[PBEsol] titanium dioxide(B): ΔE (vs. Pbca phase) = -5.59 meV/atom
[MACE-MPA-0 (machine-learned potential)] CrTiZrN3 [Imm2]: volume per atom = 10.2 Å³/atom
[MACE-MPA-0 (machine-learned potential)] Mg2TiSiO6 [R3] (remark: without LO-TO splitting): highest optical phonon frequency at Γ = 718 cm^-1
[PBE] LiY3Pd2Cd2 [R-3m]: heat of formation = -0.30 eV/atom
[revPBE+D3(BJ)] AlBNAs [P-6m2]: heat of formation = -0.11 eV/atom
[PET-OMat-S (machine-learned potential)] Pb6S5Se [C2/m], -1.5% isotropic strain within the (001) plane: volume per atom = 27.1 Å³/atom
[PET-OMAD-S (machine-learned potential)] CaCdZn [Ima2], -1.5% isotropic strain within the (001) plane: strain energy per atom = 3.225 meV/atom, direction-averaged in-plane stress σ_ip (positive for tension) = -1.475 GPa
[WC] cubic rubidium hexaiodoplatinate, +3% isotropic strain within the (001) plane: computed energy gap = 0.32 eV [observed: unstrained Rb2PtI6 (Fm-3m): optical gap = 1.33 eV (powder)]
[LDA] SnCuO2 [Pm], at 1.5 GPa: near-Fermi-level density of states (DOS, window half-width ≈ 0.2 eV) = 0.287 states/eV per atom, Fermi-surface average of v_F = 3.666 10⁵ m/s
[PBE+D3(BJ)] InGa3Se3S [P3m1]: a-axis lattice constant = 3.794 Å, unit-cell edge length c = 16.04 Å, crystal density = 4.925 g/cm³, average nearest-neighbor distance = 2.481 Å, shortest Ga–neighbor distance in the first coordination shell = 2.445 Å, maximum first-shell Ga–neighbour separation r_max = 2.624 Å
[rVV10] Ga4SeTe5 [Cm]: Ga-site bond distance averaged over the first neighbor shell = 2.860 Å
[HSE06@PBE] B-tantalum pentoxide, +4.5% [001]/[010] shear strain: computed minimum vertical band gap = 5.208 eV [observed: unstrained Ta2O5 (Amm2): band gap = 4.0 eV (powder, diffuse reflectance)]
[PET-MAD-S 1.6 (machine-learned potential)] Ge2Bi2Te5 [Cm], +0.75% strain applied along the [100] axis: volume per atom = 33.5 Å³/atom
[WC] PdNb2S3Se3, two-dimensional (2D) nanosheet, ε_biax = +4.8% in plane (remark: doubtful): work function = 5.60 eV
[PBE] ruthenium diboride (RuB2) [Fddd]: heat of formation = -0.13 eV/atom
[PET-OMat-S (machine-learned potential)] magnesium germanium nitride (MgGeN2) [R3m], +0.75% isotropic strain within the (0001) plane (remark: without LO-TO splitting): highest optical phonon frequency at Γ = 779 cm^-1
[PBE] Au2BiSbS4 [Cc], +1.5% strain applied along the [001] axis (remark: doubtful: the cell may not be fully relaxed): volume per atom = 34.2 Å³/atom
[r2SCAN] ZrP2 [P6/mmm] (remark: doubtful): Fermi-surface average of v_F = 7.367 10⁵ m/s
[PBEsol] InSb3Se3Te3, two-dimensional (2D) nanosheet: average nearest-neighbor distance = 2.827 Å, z_max − z_min of the atomic positions = 7.237 Å, a-axis lattice constant = 4.113 Å, b-axis length = 7.062 Å, In-site bond length averaged over the 6 nearest neighbours = 2.928 Å
[PBE] Cr3RuCN3 [P3m1] (remark: doubtful: it includes the strain energy of another functional's geometry): heat of formation = -0.14 eV/atom
[LDA] InLiO [P4/mmm], +1.6% biaxial strain in the (110) plane: near-Fermi-level density of states (DOS, window half-width ≈ 0.2 eV) = 0.153 states/eV per atom, strain energy per atom = 3.424 meV/atom, direction-averaged in-plane stress σ_ip (positive for tension) = 2.717 GPa
[HSE06] Si3Ge2C3 [Cmm2], -1.5% isotropic strain within the (001) plane: computed energy gap = 0.21 eV
[LDA] Ge3Cl8 [P21/c], -0.8% strain applied along the [010] axis: hole effective mass (harmonic mean over directions) = 1.368 m₀
[TPSS] Al2B2N3As [P3m1], at the lattice parameters of Al2B2N3P: near-Fermi-level density of states (DOS, window half-width ≈ 0.4 eV) = 0.098 states/eV per atom